NiSi2 (Fm-3m), (110) surface, 3.8 Å film by GGA-PBEsol → work function 4.57 eV; vs measured: NiSi2 (Fm-3m): work function 5.03 eV
HfPtS2Se2 (Pm, #6), point defect Sb(Se) (next to 2 Hf and 1 Pt), 1 in every 8 substituted by PET-OMat-S+D3(BJ) (machine-learned potential) → substitution energy 1.28 eV
NaTl-type LiCd(111) surface, t_film = 11.6 Å by GGA-PBE → work function 3.05 eV
InGaN2(11-20) surface (P3m1, #156), t_film = 5.0 Å by HSE06@PBE → ionization energy 6.12 eV
Li2NbOsO6 (R-3, #148) by DFT-LDA → density of states within about 0.4 eV of the Fermi level 0.514 states/eV per atom, largest spin moment on one atom 0.010 μB
Sn2GeSiO8 (C2), neutral O vacancy (site 1 of 4), 24-atom cell, from the pure elements by GGA-PBE → formation energy 3.21 eV
Ga3AlSb2As2 (Pm, #6) by r²SCAN (remark: doubtful) → mean electron effective mass 0.07 m_e
Mg4ZnO5 (R-3m, #166), neutral point defect V(O) (site 3 of 3), 40 atoms per supercell by r²SCAN → calculated widest gap near the Fermi level 1.659 eV, calculated gap between filled and empty levels 1.518 eV
In2Ga2AlP5 (Imm2), (010) surface, 6.0 Å film by HSE → ionization energy 5.61 eV
SrAu2O4 (I41/a, #88), neutral point defect O(i), vs. pure elements, 28 atoms/cell by GGA-PBEsol → formation energy 1.42 eV
ZnGeN2 (zinc germanium dinitride) (R3m, #160), at a (0001) biaxial strain of -0.8%, indices referred to the ordered structure's axes by HSE → calculated widest gap near the Fermi level 0.590 eV, calculated gap between filled and empty levels 0.590 eV; vs measured: unstrained ZnGeN2 (Pna21): band gap 3.42 eV (powder)
Li6AgZn (R-3m, #166) by GGA-PBEsol → formation energy -0.10 eV/atom
Zr3Se4Te2 (P3m1, #156) by r²SCAN → density of states within about 0.4 eV of the Fermi level 0.145 states/eV per atom
MoSSe (P3m1, #156), neutral point defect V(Se) (site 3 of 4), vs. pure elements, 36 atoms/cell by PBE+D3(BJ) → formation energy 2.82 eV
Na2Li2TeSe (R3m), (11-20) surface, 11.8 Å film by HSE06@PBE → calculated band gap 2.99 eV
CaFeCoP2 (I-4m2) by GGA-PBE → formation energy -0.86 eV/atom